Calculated properties

Crystal, Space group, System, Theory, Remark, Result, lab value
orthorhombic Mn-Fe-Pt-Ni compound MnFe2Pt4Ni5, "Pmm2, orthorhombic", -, PBE, -, electronic DOS in a window of about ±0.4 eV centered on the Fermi energy 0.896 states/eV per atom; electron spin polarization in an energy window around EF -28.48 %; maximum atom-resolved spin moment 3.327 μ_B, -
cubic Al-Mn compound AlMn, "Pm-3m, cubic", -, PBEsol, not the ground state; doubtful, electronic DOS in a window of about ±0.4 eV centered on the Fermi energy 1.787 states/eV per atom, -
orthorhombic perovskite lanthanum manganite, -, "(001) biaxial strain, ε = +1.6%", PBEsol, -, electronic DOS in a window of about ±0.4 eV centered on the Fermi energy 0.212 states/eV per atom; electron spin polarization in an energy window around EF 14.09 %; maximum atom-resolved spin moment 3.206 μ_B; strain energy per atom 3.207 meV per atom; avg. in-plane stress (+ = tension) 2.914 GPa, "unstrained LaMnO3 (orthorhombic perovskite, Pnma): ordered moment 3.87 μB (powder, for Mn, earlier experiment)"
hexagonal WMo2N3 (tungsten molybdenum nitride), "P-6m2, hexagonal", -, PBEsol, -, electronic DOS in a window of about ±0.4 eV centered on the Fermi energy 0.453 states/eV per atom, -
hexagonal Nb3AlC2 (niobium aluminum carbide), "P63/mmc, hexagonal", -, revPBE, -, electronic DOS in a window of about ±0.4 eV centered on the Fermi energy 0.309 states/eV per atom, -
orthorhombic Ba4BiSb (barium bismuth antimonide), "Cmmm, orthorhombic", -, PBE, -, electronic DOS in a window of about ±0.4 eV centered on the Fermi energy 0.615 states/eV per atom; ΔE relative to the I4mm configuration 0.303 meV per atom, -
trigonal ordered CdSe0.5Te0.5, "P-3m1, trigonal", -, r2SCAN+rVV10, -, electronic DOS in a window of about ±0.4 eV centered on the Fermi energy 0.192 states/eV per atom, -
monoclinic Ta5VN6 (tantalum vanadium nitride), "Cm, monoclinic", -, r2SCAN, doubtful, electronic DOS in a window of about ±0.4 eV centered on the Fermi energy 0.153 states/eV per atom, -